DFT results

formula  space group  system  functional  remark  result  experimental value
NbMoGeAs3  Cm  -  r2SCAN meta-GGA  -  heat of formation -0.38 eV per atom  -
lanthanum sesquioxide  Cmc2_1  -  HSE06 hybrid DFT  -  magnetic moment 0.00 μ_B/atom  -
Li2In3Ge3  Imm2  -  r2SCAN, from the Fermi surface  -  average unscreened plasma frequency 4.00 eV  -
mercury diiodate  Pca2_1  -  r2SCAN+rVV10  -  V/N 15.2 Å3/atom  Hg(IO3)2 (P21): volume 15.72 Å³/atom (diffraction)
Al1 Se1 Si1  R-3m  -  r2SCAN+D4  -  V/N 23.5 Å3/atom  -
Cr1 Ga1 Sc1 V1  F-43m  -  r2SCAN meta-GGA  -  fully quasi-harmonic mean linear thermal expansivity at T = 300 K computed with r2SCAN 16.9 ×10⁻⁶ K⁻¹; absolute ratio of negative- to positive-Grüneisen mode contributions to thermal expansion at 300 K, calculated with r²SCAN 0.00 %  -
Ag2 Cs2 Te4 Zr1  P4_2/mcm  temperature: 300  Boltzmann equation in PET-MAD, on a structure that the potential relaxed and DFT didn't  -  wave-like tunneling fraction of κ_L at 300 K from the Boltzmann transport equation with a machine learning potential 10.53 %; 4-phonon scattering normalised by total scattering for heat-transporting modes at 300 K (phonon Boltzmann equation, MLFF) 17.2 %; phonon MFP at 50% of cumulative κ_L at 300 K from the Boltzmann transport equation with an MLIP 15.6 nm; lattice contribution to the a-axis thermal conductivity at 300 K (MLFF + BTE) 0.69 W m-1 K-1; lattice thermal conductivity κ_b at 300 K from BTE calculations with an ML potential 0.69 W m-1 K-1; κ_L,c(300 K) from MLIP + phonon BTE 0.45 W m-1 K-1  -
ZrIBr  Cm  temperature: 900, bands: hse06, carriers: holes, doping: 19  AMSET without the carriers' screening of phonons (r2SCAN's bands fitted to HSE06's, with spin-orbit coupling)  -  p-type carrier mobility at 900 K computed with AMSET 187 cm2/V·s; AMSET hole mobility along the second-best axis at 900 K 278 cm2/V·s; fraction of hole scattering due to polar phonons in the pure crystal at 900 K 65 %; polar optical phonon scattering rate of holes in the pure crystal at 900 K 9.1 per ps; AMSET-calculated mobility at 900 K for a hole concentration of 10¹⁹ cm⁻³ 77 cm2/V·s; σ (p = 10¹⁹ cm⁻³, 900 K, AMSET) 124 S/cm  -
Cl1 Er1 O1  R-3m  -  r2SCAN+rVV10  -  G-modulus 24 GPa; Young's modulus 62 GPa  -
trifluoramine  I-43m  -  a learned potential, harmonic, on a structure that the potential relaxed and DFT didn't  -  wavenumber of the lowest-lying q = 0 optical phonon computed with an ML potential (negative for an unstable mode) -47 cm⁻¹; ML-potential frequency of the top Gamma-point phonon excluding the LO shift 1057 cm⁻¹; lowest phonon frequency at cell-doubling wavevectors from a machine-learning potential (negative if imaginary) -40 cm⁻¹; largest imaginary phonon frequency from a machine-learning potential (given as negative, 0 if none) -47 cm⁻¹; MLIP maximum phonon frequency 1064 cm⁻¹  -
Be1 P2 Si1  Pmc2_1  -  HSE06 hybrid DFT  -  computed energy gap 1.53 eV  -
Pr2BC2  I4/mmm  (101) surface  r2SCAN meta-GGA  -  surface formation energy 1.40 J/m²  -
Nd6WO12  R-3  temperature: 300  Boltzmann equation in r2SCAN  -  average κ_L (r2SCAN, 300 K) 3.87 W m-1 K-1; smallest principal value of the lattice thermal conductivity tensor at 300 K from the Boltzmann transport equation with r²SCAN 3.54 W m-1 K-1; κ_L,max/κ_L,min at 300 K (r2SCAN, BTE) 1.27; mean relative phonon linewidth at 300 K (r2SCAN) 2.7 %; fractional contribution of intermode tunnelling to κ_ph at T = 300 K from the phonon Boltzmann equation in r2SCAN 11.12 %  -
Cu2 O5 Pd3  Cccm  temperature: 300  r2SCAN+U  -  r2SCAN+U BTE 4ph share of heat-carrying phonon scattering at T = 300 K 10.0 %; MFP above which phonons contribute half of κ_L at 300 K from the Boltzmann transport equation with r²SCAN+U 185.2 nm; gain in phonon thermal conductivity at 300 K with a single isotope per element (r2SCAN with a Hubbard U) 6.4 %  -
PdGaO2  P63/mmc  -  r2SCAN meta-GGA  -  K_0 190 GPa  -
Cu3 O6 W1  Ia-3  -  r2SCAN+U with the gap of HSE06, with independent particles  -  Im(ñ) of the film at 193 nm 1.25; film refractive index at 193 nm 1.60  -
chalcopyrite CuBTe2  -  carriers: holes  PBEsol, with the gap widened to HSE06's  -  electronic dielectric constant with a scissor shift to the HSE06 band gap 10.4; total (electronic + ionic) dielectric constant with the gap shifted to that of HSE06 10.6  -
Mg4B6O13  I-43m  -  r2SCAN meta-GGA  -  mass per unit volume 2.94 g cm⁻³; E_hull (compound itself excluded from the hull) 19 meV atom⁻¹; E_coh 6.29 eV per atom  -
(501) Nb9 Zr1 surface  P4/m  -  r2SCAN meta-GGA  -  work function 3.71 eV  -
Hf1 S1 Te1  P2/m  temperature: 600, doping: 20  scattering in proportion to the density of states in r2SCAN with spin-orbit coupling  -  n-type Seebeck coefficient S (n = 10²⁰ cm⁻³, T = 600 K, scattering rate ∝ DOS) 104 μV/K; Seebeck coefficient α at 600 K for 10²⁰ cm⁻³ hole doping with relaxation time τ ∝ 1/DOS 89 μV/K  -
Sn4S5  I4/m  -  r2SCAN+rVV10  -  mass per unit volume 4.87 g cm⁻³; E_hull (compound itself excluded from the hull) 105 meV atom⁻¹; E_coh 3.67 eV per atom; DOS at the Fermi level 0.37 per eV per atom  -
Sc3O2N  P-3m1  -  r2SCAN meta-GGA  -  K_0 194 GPa  -
Ag3 Br1 Ru4 S1 Te8  Pmn2_1  -  r2SCAN+rVV10, with independent particles  -  Im(ñ) of the film at 365 nm 2.54; film refractive index at 365 nm 3.46  -
Ir1 La2 Te1  R-3m  -  r2SCAN meta-GGA  -  heat of formation -1.32 eV per atom  -
fergusonite yttrium orthoniobate  -  -  HSEsol  without LO-TO splitting  top zone-centre optical mode 839 cm⁻¹  highest zone-centre phonon 815 cm⁻¹ (M fergusonite (monoclinic), powder, Raman-active modes only, Raman spectroscopy)
Ag1 Ca1 Ni1 O6 Re1  P2_1  -  r2SCAN+U  -  K_0 150 GPa  -
ordered In0.5Al1.5O3  Pna2_1  -  r2SCAN meta-GGA  -  V/N 10.1 Å3/atom  -
S2 Sb2 Te1  R-3m  -  r2SCAN+rVV10  -  G-modulus 20 GPa; Young's modulus 51 GPa  -
Tl2SeS  Fmmm  -  r2SCAN+rVV10  -  K_0 32 GPa  -
wurtsalt ZnZrN2  P3m1  -  DD-RSH-CAM with spin-orbit coupling  -  computed energy gap 3.38 eV  -
Co7 Fe2 Si3  Immm  -  r2SCAN meta-GGA  -  G-modulus 117 GPa; Young's modulus 302 GPa  -
Mg1 Pb3 S4  I-43m  -  r2SCAN meta-GGA  without LO-TO splitting  top zone-centre optical mode 258 cm⁻¹  -